Computed values

Calculations on tetragonal Ti4O5 (I4/m) (at p = 12 GPa) with DFT (PBE) yield a density of states N(E) averaged over approximately EF ± 0.2 eV of 0.418 states/eV per atom.

Calculations on Ba2ZnOsO6 (Fm-3m) with rev-vdW-DF2 yield a volume per atom of 13 Å³ per atom.

Calculations on InGaTeSe (Ima2) with DFT (PBE) (remark: doubtful: it includes the strain energy of another functional's geometry) yield a heat of formation of -0.4 eV/atom.

Calculations on paraelectric LN (R-3c) (at p = 4 GPa) with DFT (PBEsol) yield a lattice parameter a of 5.141 Å, a c of 13.53 Å, a mass density of 4.757 g cm⁻³, an avg. NN distance rNN of 1.940 Å, a smallest first-neighbour distance of lithium of 1.933 Å and a maximum first-shell Li–neighbour separation r_max of 1.933 Å. Experiment gives LiNbO3 (R-3c) at ambient pressure a = 5.138, c = 13.499 Å (diffraction). Experiment gives LiNbO3 (R3c) at ambient pressure a density of 4.64 g/cm³ (298 K).